With HSE06, we obtain for Ta3W3Ru2 [Immm] a mean atomic volume of 16.0 Å3/atom.
Calculations on InNbCl5 [Imma, no. 74] with HSE06 yield a calculated bandgap of 0.00 eV.
Calculations on C10H8As3O6Ta [C2, no. 5] with r²SCAN+D3(BJ)-ATM yield a mean atomic volume of 13.6 Å3/atom.
With r2SCAN, we obtain for La3CP [Cmcm, no. 63] an enthalpy of formation of -0.78 eV atom⁻¹.
With HSE12s, we obtain for MnV2S2Se2 [C2/m, no. 12] (parallel magnetic moments) a calculated bandgap of 0.00 eV.
Calculations on Mg2Hf2Sc [I4/mmm, no. 139] with PBEsol yield an enthalpy of formation of 0.05 eV atom⁻¹.
With PET-OMat-S (machine-learned potential), we obtain for NiPd2Co [I4/mmm] a softest optical mode frequency at q = 0 (negative if unstable) of 129.0 cm^-1.
Calculations on VZr5C6 [C2/m, no. 12] with PET-MAD-S 1.6 (machine-learned potential) yield an isotropic shear modulus μ (Hill approximation) of 158.2 GPa, a Hill-averaged Young's modulus of 383.5 GPa, a Poisson's ratio (Voigt–Reuss–Hill average) of 0.212, a longitudinal sound speed in the polycrystalline material of 8.187 km s⁻¹, a vt (polycrystal) of 4.947 km s⁻¹ and a θD from elastic constants of 703.5 K.
With r²SCAN+rVV10, we obtain for beta-SnSe (+2% strain applied along the [001] axis) a mean atomic volume of 26.8 Å3/atom. When unstrained SnSe (Fm-3m) is measured, the volume is 27.27 Å³/atom (diffraction).
With rSCAN, we obtain for a nanosheet of WSeTe (remark: doubtful) an electron affinity of 3.40 eV.
With r2SCAN, we obtain for Ta5Pd2 [I4/mmm, no. 139] (+1.2% strain applied along the [100] axis) a lattice constant c of 22.14 Å, a ρ of 15.43 g/cc, an average distance from each atom to its closest neighbor of 2.777 Å, a smallest first-neighbour distance of tantalum of 2.720 Å, a d_max from Ta to its first coordination shell of 3.332 Å and an average Poisson strain of -0.447 %.
Calculations on ZrTi2MoN4 [R3m, no. 160] ((0001) plane strained biaxially by -0.5%) with PBEsol (remark: doubtful: the average over energy may be far from the value at the Fermi level itself, and can even change the other way) yield an electronic density of states near the Fermi level (within about 0.2 eV) of 0.439 states/eV per atom.
With optB88-vdW, we obtain for Ni5Co2SiGe3 [P3m1, no. 156] ([1-100]–[11-20] shear strain: +5.4%) a calculated bandgap of 0.00 eV.
Calculations on CsBrF2 [R-3m, no. 166] (keeping the CsClF2 lattice) with r2SCAN yield an average distance from each atom to its closest neighbor of 2.223 Å and a mean Br-site bond distance (CN = 2) of 1.969 Å.
With r2SCAN, we obtain for TaWIr3Co3 [Amm2, no. 38] (under an applied pressure of 10 GPa) a d_max from W to its first coordination shell of 2.736 Å and a volumetric strain of -3.117 %.
Calculations on Cu2CdSnSeTe3 [Cm, no. 8] with vdW-DF3-opt1 yield a calculated bandgap of 0.00 eV.
Calculations on MnBPb [P2_1/m, no. 11] (up-up-down-down spin configuration) with HSE06 (remark: doubtful: the result may owe much to the strain of another method's geometry) yield a ΔE vs. the calculation with initially parallel spins of 43.07 meV per Mn atom.
With HSE06, we obtain for K2CeCu2S4 [C2/m] a calculated bandgap of 1.50 eV.
Calculations on AlInSi2S6 [P312, no. 149] with rev-vdW-DF2 yield a mean atomic volume of 20.7 Å3/atom.
Calculations on MgCd3TeSe3 [Cm, no. 8] with PBEsol yield a calculated bandgap of 0.66 eV.
With evGW0@r²SCAN, we obtain for GeC [P6_3/mmc, no. 194] (-3.6% uniaxial deformation along [0001], cell otherwise fixed) a calculated lowest direct band-gap energy E_dir of 0.723 eV.
With HSE06, we obtain for ScZrTaO6 [P4_2nm, no. 102] (under an applied pressure of 5 GPa) a calculated bandgap of 4.67 eV.
Calculations on MgHgZnS3 [P3m1, no. 156] with PET-MAD-S 1.6+D3(BJ) (machine-learned potential) yield an isotropic shear modulus μ (Hill approximation) of 19.98 GPa, a Hill-averaged Young's modulus of 54.28 GPa, an elastic stiffness coefficient c11 of 89.75 GPa, an elastic stiffness coefficient c12 of 51.90 GPa, an elastic stiffness coefficient c13 of 44.64 GPa and an elastic stiffness coefficient c33 of 114.8 GPa.
With PBEsol+SOC, we obtain for HfTi2N [Cmmm] an electronic density of states near the Fermi level (within about 0.2 eV) of 0.433 states/eV per atom.